With r2SCAN meta-GGA, we obtain for AlB2-type B2Cr (P6/mmm) a mean density of states in a window of roughly ±0.4 eV centred on E_F of 0.399 states/eV per atom, a spin polarization near the Fermi level of 62.73 % and a largest local magnetic moment (spin contribution) of 2.079 Bohr magnetons. Experiment gives it an ordered moment of 0.5 μB (hexagonal C32 (AlB2-type), single crystal, for Cr, neutron scattering). Calculations on a sulfur substitutional on nitrogen (S(N)) in InNZr2 (P63/mmc) (1 in 8) with HSE06 hybrid DFT yield a mean density of states in a window of roughly ±0.4 eV centred on E_F of 0.333 states/eV per atom.